| Crystal | Space group | Method | V/N [Å³ per atom] | experiment |
|---|---|---|---|---|
| Bi1 Hf2 | C2/m, no. 12 | r2SCAN+rVV10 | 23.4 | - |
| Cr3 Ge1 | Pm-3n, no. 223 | PBEsol | 11.6 | - |
| Ag1 Pb1 Sc1 | P6_3mc, no. 186 | r2SCAN | 22.6 | - |
| yttrium borate | R-3c, no. 167 | r2SCAN | 11.9 | YBO3 (Cmcm): volume 10.89 Å³/atom (diffraction) |
| LiOH·H2O | C2/m, no. 12 | r2SCAN | 7.5 | volume 7.59 Å³/atom (diffraction) |
| Cl1 Gd1 S1 | Pmmn, no. 59 | r2SCAN+rVV10 | 27.0 | - |
| CaHPO4 | P-1 | r2SCAN | 11.2 | CaHPO4 (P1): volume 11.05 Å³/atom (diffraction) |
| Al3 C3 Sc1 | P6_3/mmc, no. 194 | r2SCAN | 11.6 | volume 11.68 Å³/atom (diffraction) |
| Cl1 O6 Pa3 | R-3m, no. 166 | PBE | 15.3 | - |
| copper | - | PBE | 11.9 | volume 11.49 Å³/atom (180 K, diffraction) |
| B2 H12 Sr3 | Immm, no. 71 | r2SCAN | 10.8 | - |
| Ta8Nb2Hg4C5 | P-3m1 | r2SCAN | 15.9 | - |
| Ga2 S2 Se1 | Imm2, no. 44 | r2SCAN+rVV10 | 22.4 | - |
| Ag1 Ba1 Pd1 Sr1 | F-43m, no. 216 | r2SCAN+rVV10 | 28.6 | - |
| Br1 O1 Tl1 | Pmmn, no. 59 | r2SCAN+rVV10 | 22.9 | - |
| RbHo3Al10C10 | P21/m | r2SCAN | 13.1 | - |
| In4 Pt3 | C2/m, no. 12 | r2SCAN | 20.8 | - |
| Au5 Mg1 Mn1 Zn3 | P6_3mc, no. 186 | r2SCAN | 16.8 | - |
| lead hafnate | Ima2, no. 46 | r2SCAN | 14.1 | PbHfO3 (Pbam): volume 14.12 Å³/atom (diffraction) |
| Au1 In1 P1 Pt4 | P4/mmm, no. 123 | r2SCAN | 16.1 | - |
| RbGaF4 | Pmmn | r2SCAN | 14.6 | - |
| Re2Pd2Ag | I4/mmm | r2SCAN | 15.2 | - |
| Ni3Ga4 | P4/mmm | PBE | 13.7 | Ni3Ga4 (Ia-3d): volume 13.27 Å³/atom (diffraction) |
| CaTh4Co4 | Pmmn | r2SCAN+rVV10 | 22.3 | - |